Computed values

[LDA] AlSb (No. 166), isolated sheet, 2L: work function Φ = 4.44 eV [measured: AlSb (zincblende, F-43m): work function = 4.86 eV]
[PBE] cubic CaTiO3 (Pm-3m): lattice parameter a = 3.884 Å, mass density = 3.853 g cm⁻³, ⟨dNN⟩ = 2.103 Å, average distance between Ca and its 12 nearest neighbours = 2.746 Å [measured: a = 3.81 Å (perovskite (E2_1), indexed as cubic perovskite type); CaTiO3 (perovskite, Pnma): density = 4 g/cm³ (specific gravity)]
[PBEsol] (0 0 1)-oriented MoSi2-type Au2Al surface, t_film = 17.5 Å: surface energy per unit area = 1.48 J/m²
[PBE] C15 ZrFe2, neutral V_Fe, calculated in a cell of 24 atoms: N(E) within ~0.4 eV of EF = 0.961 states/eV per atom, spin polarisation in the vicinity of the Fermi level = -16.89 %, total spin moment ms of the cell = 21.38 μB, maximum spin magnetic moment on a single atom = 1.873 μB
[PBE] KLiTa2O6 (No. 146): mass density = 6.486 g cm⁻³, ⟨dNN⟩ = 2.024 Å, lattice parameter a = 5.632 Å, c-axis length = 14.09 Å, average distance between Ta and its 3 nearest neighbours = 1.927 Å
[HSE03] Sc3AlN4 (C2/m), (010) surface, 7.7 Å film: computed min. direct gap = 1.452 eV
[r²SCAN] (0 1 0)-oriented CoCuAl2 surface (No. 65), t_film = 14.0 Å (remark: doubtful: it includes the strain energy of another functional's geometry): surface energy per unit area = 2.09 J/m²
[PET-OMAD-S (machine-learned potential)] InAlPSb (No. 160), neutral V_Sb, relative to the pure elements, supercell of 28 atoms: E_f = 0.21 eV
[rSCAN] wurtzite CuCl (P63mc), (11-20) surface, 9.3 Å film (remark: doubtful: it includes the strain energy of another functional's geometry): surface energy per unit area = 0.08 J/m²
[LDA] Pt2ZnHgSi4 (P-3m1): enthalpy of formation = -0.18 eV atom⁻¹
[PBE] CaCN2 (No. 166), neutral N_C, calculated in a cell of 32 atoms: computed largest spacing between adjacent energy levels near the Fermi level = 3.193 eV, computed occupied-unoccupied gap = 0.000 eV
[PBE] (1 0 0)-oriented CoPdGeSi surface (No. 4), t_film = 4.7 Å: N(E) within ~0.2 eV of EF = 0.560 states/eV per atom
[PBEsol] K2PdCl4 (No. 123), +0.75% biaxial strain in the (001) plane: lattice parameter a = 7.037 Å, c-axis length = 4.045 Å [measured: unstrained K2PdCl4 (tetragonal, P4/mmm): a = 7.054, c = 4.108 Å]
[PBEsol] CdMg2ZnS2Se2 (No. 35): mass density = 3.902 g cm⁻³, ⟨dNN⟩ = 2.426 Å, lattice parameter a = 8.143 Å, unit cell dimension b = 8.192 Å, c-axis length = 5.723 Å, average distance between Zn and its 4 nearest neighbours = 2.402 Å
[LDA] L12 Ni3Pd: N(E) within ~0.2 eV of EF = 1.806 states/eV per atom, mean Fermi speed = 2.427 10⁵ m/s, spin polarisation in the vicinity of the Fermi level = -76.53 %, maximum spin magnetic moment on a single atom = 0.697 μB
[PBE] CrN (No. 139), neutral V_Cr, supercell size: 32 atoms, chemical potential limit: Cr-rich (remark: doubtful: it includes the strain energy of another functional's geometry): E_f = 0.89 eV
[HSE06@PBE] Cd2SSe (No. 160): computed VBM–CBM gap = 1.54 eV
[PBE+D3(BJ)] alpha-TiCl3, isolated sheet, 3L: ⟨dNN⟩ = 2.412 Å, thickness excluding van der Waals radii = 14.59 Å, average spacing between neighboring layers = 5.886 Å
[LDA] SnGe3Se2Te2 (Pm), neutral Li interstitial, 32-atom cell: computed largest spacing between adjacent energy levels near the Fermi level = 0.375 eV, computed occupied-unoccupied gap = 0.000 eV
[LDA] (1 0 0)-oriented PdNiInSb surface (No. 31), t_film = 7.3 Å (remark: doubtful: it includes the strain energy of another functional's geometry): surface energy per unit area = 1.27 J/m²
[r²SCAN] (0 0 1)-oriented tetragonal CuZr2 surface, t_film = 11.0 Å: ⟨dNN⟩ = 2.816 Å, film thickness t from the outermost nuclear positions = 8.824 Å, minimum interatomic distance = 2.799 Å
[PBE] (11-20)-oriented FePd surface (No. 166), t_film = 9.5 Å: work function Φ = 4.35 eV
[MACE-MPA-0 (machine-learned potential)] thortveitite-type Y2Si2O7: mean atomic volume = 13.5 Å3/atom [measured: volume = 12.92 Å³/atom (280 K, diffraction)]
[LDA] (0001)-oriented rhombohedral Sb surface, t_film = 11.0 Å: work function Φ = 4.66 eV [measured: Sb (R-3m): work function = 4.56 eV (approximate, photoelectric threshold)]